How well do first-principles methods describe C3H3NO2S2 (P21/c)?

Volume. Calculations give 11.74 Å³/atom with r²SCAN+rVV10. Experiment gives 12.61 Å³/atom (293 K, diffraction).